Calculated properties

Formula; Space group; Case; expt.; Theory; Remark; Result
triclinic Ni3TiY4O12; P-1; -; -; SevenNet-0 (machine-learned potential); -; "VRH shear modulus G 54.50 GPa; Hill Young's modulus EH 144.1 GPa; ω_max(Γ) of the simulation cell 622.8 cm-1; enthalpy of mixing ΔH_mix from the Pnma end members YTiO3 and YNiO3 -124.7 meV per atom; ν_VRH 0.322; longitudinal sound velocity vl (polycrystalline) 6.036 km/s"
hexagonal ReNbSi(10-10) surface; P-62m; 17.7 Å film; -; DFT (r2SCAN); doubtful: it includes the strain energy of another functional's geometry; γ_surf 2.69 J m⁻²
2H-indium arsenide(10-10) surface; -; 11.2 Å film; InAs (F-43m): electron affinity 4.9 eV; r²SCAN+rVV10; -; electron affinity (EA) 4.26 eV
orthorhombic SiSn(010) surface; Amm2; 6.4 Å film, hydrogen-capped; -; DFT-PBE; -; electron affinity (EA) 3.96 eV
Al2CS; R3m; -; -; DFT (LDA); -; mean atomic volume 14.9 Å³/atom
ScTaAlGaSi2; C2; -; -; PET-OMAD-S (machine-learned potential); -; mean atomic volume 16.0 Å³/atom
tetragonal yttrium oxychloride(100) surface; P4/nmm; 7.8 Å film; -; DFT-PBE; -; ionization potential (IP) 6.19 eV
triclinic GeCSi4(110) surface; P-1; 9.2 Å film; -; DFT (r2SCAN); -; electron affinity (EA) 4.87 eV